DFT results

## intermetallic LuYPd$_{2}$ (Fm-3m)
r2SCAN results
total magnetic moment per atom: 0.00 Bohr magnetons per atom

## RbNa$_{3}$TiS$_{4}$ (rubidium sodium titanium sulfide) (P-43m)
HSE06 results
computed E$_{g}$^dir: 3.99 eV
volumetric mass density: 1.86 g cm⁻³
formation energy with respect to competing phases: 13 meV per atom

## YScTe$_{2}$ (yttrium scandium telluride) (P-3m1)
r2SCAN+rVV10 results
total magnetic moment per atom: 0.00 Bohr magnetons per atom

## double perovskite Ba2ScTaO6 (Fm-3m), temperature: 300
r2SCAN results
r2SCAN Boltzmann-transport lattice thermal conductivity κ$_{l}$ along the best-conducting direction at room temperature: 7.53 W/m·K
isotopically pure average lattice thermal conductivity at room temperature (r2SCAN, BTE): 7.56 W/m·K
fractional four-phonon contribution to the inverse lifetime of heat-carrying phonons at room temperature from Boltzmann transport theory at the r2SCAN level: 8 %
MFP below which phonons contribute 50% of κ$_{lat}$ at room temperature (r²SCAN, BTE): 23.0 nm

## copper(II) sulfide (F-43m)
PBEsol results
mean atomic volume: 16.8 Å³/atom
measured: CuS (P63/mmc): volume = 17.01 Å³/atom (diffraction)

## Zr$_{3}$Pt$_{3}$Sb$_{4}$ (zirconium platinum antimonide) (I-43d)
r2SCAN results
volumetric mass density: 10.60 g cm⁻³
formation energy with respect to competing phases: 64 meV per atom
cohesive energy of the solid: 5.34 eV/atom

## Th$_{2}$RhIrP$_{2}$ (thorium rhodium iridium phosphide) (Imm2)
r2SCAN results
mean atomic volume: 20.0 Å³/atom

## NaIBr$_{2}$ (R-3m)
r2SCAN+rVV10 results
volumetric mass density: 3.63 g cm⁻³
formation energy with respect to competing phases: 49 meV per atom
cohesive energy of the solid: 2.27 eV/atom